DFT results

r²SCAN+rVV10 with HSE06 band edges gives P63/mmc WSe2(0001) on P42/mnm MgF2(101) a valence offset (film less substrate) of 5.54 eV and a conduction offset (film less substrate) of -2.68 eV. r²SCAN+rVV10 gives Pm-3m FeCo(110) on a Fm-3m ScSb(100) substrate, coincidence cell 2 a work of separation of 2.44 J/m², a shortest distance across of 2.53 Å and a contact potential of 0.714 eV. r²SCAN+rVV10 with HSE06 band edges predicts that I4/mmm TiAl3(101) deposited on Fd-3m ZnAl2S4(111) (remark: this method failed a lab check: a barrier's change between two metals on one substrate) has an electron barrier of 0.818 eV and a hole barrier of 2.59 eV. r²SCAN+rVV10 gives Pm-3m LaZn(110) on a Fm-3m CaF2(110) substrate (remark: this method failed a lab check: work of separation) a work of separation of 1.16 J/m². a dielectric-dependent hybrid + spin-orbit coupling predicts that the junction between BaxSr1−xTiO3 (x = 0.5) and NaxAg1−xTaO3 (x = 0.5) (substrate: K0.5Ag0.5TaO3(001)) (remark: this method failed a lab check: barrier for electrons) has an electron barrier from the first layer into the second of 0.345 eV. TASK predicts that Ra2CaO3 (P-3m1) has a theoretical excess of the least direct gap over the band gap in TASK of 0.13 eV. r²SCAN+rVV10 with HSE06 band edges gives P63/mmc NbSe2(0001) deposited on P-6m2 InSe(0001) (remark: this method failed a lab check: a barrier's change between two metals on one substrate) an electron barrier of 0.992 eV and a hole barrier of 0.109 eV. r²SCAN+rVV10 predicts that Pm-3m TbZn(110) on a Pm-3m MgAg(110) substrate has a work of separation of 1.96 J/m², a shortest distance across of 2.62 Å and a contact potential of -0.471 eV. r²SCAN+rVV10 with HSE06 band edges gives Pnma MoO3(100) on Pm-3m KMgH3(110) a valence offset (film less substrate) of 0.162 eV and a conduction offset (film less substrate) of -0.251 eV. r²SCAN+rVV10 gives Pm-3m SmRh(100) on a C2/m Zn2V2O7(111) substrate a shortest distance across of 2.23 Å and an interface dipole of -1.68 eV. DFT-r2SCAN predicts that Ba2MgAsP (Cmc21) has a smallest cell that fits 4H-SiC(0001) within 2% of 156 Å² and a strain at the best simple match to 4H-SiC(0001) of 24.8 %. r²SCAN+rVV10 with HSE06 band edges gives P42/mnm MgF2(110) on I41/a SrAu2O4(112) a valence offset (film less substrate) of -3.34 eV and a conduction offset (film less substrate) of 3.16 eV. r²SCAN+rVV10 with HSE06 band edges predicts that the Sn(100)/In2O3(0001) (corundum structure) interface has an electron barrier of -1.01 eV. r²SCAN+rVV10 predicts that Pnma PrScO3(001) on an I-42d CuInSe2(110) substrate has a work of separation of 1.20 J/m², a shortest distance across of 1.93 Å and an interface dipole of -0.904 eV. r²SCAN+rVV10 with HSE06 band edges gives P4/nmm Bi2OS2(001) on Fm-3m CaF2(110), coincidence cell 2 a valence offset (film less substrate) of 3.64 eV and a conduction offset (film less substrate) of -4.92 eV. r²SCAN+rVV10 with HSE06 band edges gives R3m Ga3PO7(11-20) on Fm-3m KCl(100) a valence offset (film less substrate) of 0.162 eV and a conduction offset (film less substrate) of -0.965 eV. r²SCAN+rVV10 gives Pm-3m CoGa(110) on a Fm-3m MgO(100) substrate a shortest distance across of 2.40 Å and an interface dipole of 1.58 eV. DFT-r2SCAN predicts that IrO2 on AlGaAs2(110) has an interface energy of -4.17 J/m². r²SCAN with HSE06 band edges predicts that CaSi on CdS(0001) (remark: this method failed a lab check: a barrier's change between two contacts on one III–V crystal; this method failed a lab check: a barrier's change between two nitrides or other such compounds on Si or Ge) has an electron barrier of -0.202 eV and a hole barrier of 2.37 eV. HSE06 + spin-orbit coupling predicts that the junction between Hg0.4375Zn0.5625S0.4375Se0.5625 and ZnS1−xSex (x = 0.875) (substrate: GaAs(110)) has an electron barrier from the first layer into the second of 0.840 eV, a hole barrier from the first layer into the second of 0.216 eV, a theoretical first layer's gap of 1.28 eV and a theoretical second layer's gap of 2.34 eV. Experiment gives TiFe6Ge6 (P6/mmm) an ordered moment of 1.68 μB (for Fe, 2 K, powder neutron diffraction). DFT-r2SCAN predicts that TiFe6Ge6 (P6/mmm) has a largest atomic moment of 2.51 μB, a magnetisation of 0.00 T, a size of the spin polarisation at Fermi level of 0.00 % and a lead of parallel spins over the best other order of -31 meV per magnetic atom. DFT-r2SCAN gives NbGe2 (P6222) a shear modulus of 117 GPa and a Young's modulus of 280 GPa. r²SCAN+rVV10 with HSE06 band edges gives the TiSe2–ML α-In2Se3 (octahedral In down) interface (remark: this method failed a lab check: a barrier's change between two contacts, against spectra) an electron barrier of 0.127 eV and a hole barrier of 1.41 eV. r²SCAN+rVV10 with HSE06 band edges gives I222 Ag2BaSnSe4(010) on R-3m Ba2NF(01-12), coincidence cell 2 a valence offset (film less substrate) of -0.136 eV and a conduction offset (film less substrate) of -1.10 eV.